{"compound": "W2CrSi2C5", "space_group": "P3m1", "method": "PBEsol+DMFT", "largest lasting magnetic moment of any d shell in the paramagnetic regime [μ_B]": 1.013, "maximum equal-time d-shell moment [μ_B]": 2.115, "mass enhancement m*/m": 1.693}
{"compound": "WSSe", "space_group": "P3m1", "method": "HISS+SOC", "theoretical electronic band gap [eV]": 1.17, "expt.": "WSSe (P3m1): optical gap 1.9 eV (film, 1 layer, 0 K, photoluminescence)"}